Computed values

Formula & Space group & System & Functional & Remark & Result & observed \\
\hline
indium bismuthide & P6$_3$/mmc, hexagonal & - & DFT-PBE & - & density of states within about 0.2 eV of the Fermi energy 0.642 states/eV per atom; energy relative to the F$\bar{4}$3m phase 76.10 meV/atom & - \\
ZrTiO4 & Cm & +3% biaxial strain in the (001) plane, other dimensions held & rigid-ion Morse (force field) & doubtful & E$_{strained}$ − E$_{unstrained}$ 29.87 meV/atom; average in-plane normal stress (+ tensile, − compressive) 10.55 GPa & - \\
Mn2 Ni1 O3 & P$\bar{3}$m1, trigonal & [0001] axis strained uniaxially by -2.4% & DFT-PBEsol & - & atomic volume 9.6 Å³ per atom & - \\
Mo2Zr2C3N & R-3m & - & DFT-PBE & doubtful: it includes the strain energy of another functional's geometry & ΔE$_f$ -0.46 eV/atom & - \\
In3 N8 Sc2 Y3 & Pm, monoclinic & [010] axis strained uniaxially by +1.5% & DFT-PBE & - & unit-cell parameter a 6.402 Å; unit cell dimension b 3.741 Å; unit cell dimension c 10.96 Å; ρ$_{calc}$ 5.146 g/cm3; mean nearest-neighbor separation 2.174 Å; minimum first-shell distance around Sc 2.089 Å & - \\
Al2 Ge1 O7 Si1 & Cm, monoclinic & - & PBEsol0 & - & calculated E$_{gap}$ 5.99 eV & - \\
Fe3AlH & Pm-3m & spins ferromagnetic & DFT-PBEsol & - & ΔE$_f$ -0.21 eV/atom & - \\
AgVOF4 & P21/c & - & PBE+U & - & ΔE$_f$ -2.38 eV/atom & - \\
Co1 Ni2 Pt1 & R$\bar{3}$m, rhombohedral & - & r²SCAN+rVV10 & - & density of states within about 0.2 eV of the Fermi energy 1.051 states/eV per atom; average v$_F$ 3.517 10⁵ m/s; degree of spin polarisation around E$_F$ -71.98 %; highest spin moment of any atom 1.977 μB & - \\
Ge3 Hf1 O8 & Cmmm, orthorhombic & in the HfTi$_3$O$_8$ lattice & DFT-PBE & - & mean nearest-neighbor separation 1.959 Å; average of the 6 shortest interatomic distances from the Ge site 1.977 Å & - \\
Gd1 K1 Se1 Te1 & R3m, rhombohedral & (0001) in-plane biaxial strain of +1.5% & MACE-MPA-0+D3(BJ) (machine-learned potential) & - & E$_{strained}$ − E$_{unstrained}$ 2.975 meV/atom; average in-plane normal stress (+ tensile, − compressive) 0.981 GPa & - \\
InSc2AlN4 & P-4m2 & +0.75% biaxial strain in the (001) plane & PET-MAD-S 1.6+D3(BJ) (machine-learned potential) & - & atomic volume 13.6 Å³ per atom & - \\
cobalt(II) chloride & - & freestanding sheet, biaxial strain ε$_∥$ = +2.4% & PET-OMat-S (machine-learned potential) & without LO-TO splitting & highest optical phonon frequency at Γ 235 cm⁻¹ & - \\
Ba1 O6 Sr1 Zr2 & R3m, rhombohedral & (0001) in-plane biaxial strain of +2.25% & DFT-PBEsol & - & lattice strain Δd/d$_0$ of the (0001) planes -1.824 % & - \\
Mn6PtNiN2 & P4/mmm & +1.2% biaxial strain in the (001) plane & r²SCAN+rVV10 & - & atomic volume 10.3 Å³ per atom & - \\
cubic perovskite PTO & - & initial space group: Pm-3m & MS2 & - & atomic volume 12.2 Å³ per atom & PbTiO3 (P4mm): volume = 12.66 Å³/atom (90 K, diffraction) \\
Cr3 Pt2 Re3 & Amm2, orthorhombic & - & DFT-PBEsol & - & density of states within about 0.2 eV of the Fermi energy 0.931 states/eV per atom & - \\
Al1 Ga1 O3 & Cm, monoclinic & (001) in-plane biaxial strain of +0.75% & DFT-PBEsol & - & calculated E$_{gap}$ 3.04 eV & Al1 Ga1 O3 (alloy, R-3c): band gap = 6.45 eV (film, XPS energy-loss onset) \\
LiHf5 & P-62m & - & DFT-r2SCAN & - & ΔE$_f$ 0.20 eV/atom & - \\
Ga1 O3 Sc1 & P6$_3$/mmc, hexagonal & - & SevenNet-0 (machine-learned potential) & - & atomic volume 11.3 Å³ per atom & - \\
Ge1 Hg1 Ir4 Mn2 & R$\bar{3}$m, rhombohedral & - & DFT-PBE & - & ρ$_{calc}$ 15.91 g/cm3; mean nearest-neighbor separation 2.585 Å; unit-cell parameter a 4.382 Å; unit cell dimension c 21.69 Å; mean first-shell distance ⟨R⟩ for the Ir site 2.815 Å & - \\
Li4SiGeO6 & Cm & - & vdW-DF2 & - & CBM effective mass 0.64 m₀ & - \\
LaTaO4 & P-4m2 & - & HSE06@PBE & - & calculated E$_{gap}$ 3.92 eV & - \\
Al5 Cu1 Ni1 Pt2 & P3m1, trigonal & [0001] axis strained uniaxially by -0.75% & DFT-PBEsol & - & mean strain normal to the load axis 0.366 % & - \\